DFT results

Task: estimate the GGA-PBEsol result for Fe2Pd3Zn (P4/mmm).
Answer: V/N 13.4 Å³/atom

Q: What does r²SCAN give for Au2AlBSe4 (I-4)?
A: The V/N is 21.5 Å³/atom.

Q: What does BLYP give for K2AgOI (P4/mmm)?
A: The V/N is 29.6 Å³/atom.

Q: What does DFT-LDA give for La2TiNbGe2 (P-4m2)?
A: The V/N is 21.8 Å³/atom.

Task: estimate the GGA-PBEsol result for ordered MgAg2SiSe2.5S1.5 (P1).
Answer: V/N 23.0 Å³/atom

Q: What does HSE give for Y2B (R-3m)?
A: The V/N is 27.5 Å³/atom.

Task: estimate the GGA-PBEsol result for HfPdAgCd (F-43m).
Answer: V/N 17.6 Å³/atom

Q: What does GGA-PBEsol give for Ca3SSe2 (P-3m1) (pressurized to 1 GPa)?
A: The V/N is 23.9 Å³/atom.

Q: What does r²SCAN give for AuAsTe4 (C2/m) (+1.5% uniaxial strain along [100])?
A: The V/N is 27.1 Å³/atom.

Task: estimate the PET-OMat-S (machine-learned potential) result for RbAuTeSe2 (C2/c).
Answer: V/N 33.8 Å³/atom

Q: What does DFT-LDA give for KMg4Sb3 (P4/mmm)?
A: The V/N is 28.7 Å³/atom.

Task: estimate the GGA-PBEsol result for Ba2MgS2Br2 (I4/mmm) ((100)-plane biaxial strain: -2%).
Answer: V/N 27.5 Å³/atom

Task: estimate the GGA-PBEsol result for rock-salt GaN (Fm-3m) (-1% uniaxial strain along [001]).
Answer: V/N 9.4 Å³/atom
In the lab, unstrained GaN (P63mc) shows a volume of 11.52 Å³/atom (diffraction).

Q: What does GGA-PBEsol give for ordered Mg0.5Cd0.5SiAs2 (I-4)?
A: The V/N is 23.5 Å³/atom.

Q: What does r²SCAN give for CuIn3P2Se2 (P-4m2)?
A: The V/N is 25.2 Å³/atom.

Task: estimate the r²SCAN result for rock-salt TaC (Fm-3m).
Answer: V/N 11.1 Å³/atom
In the lab, TaC (Fm-3m) shows a volume of 11.04 Å³/atom (diffraction).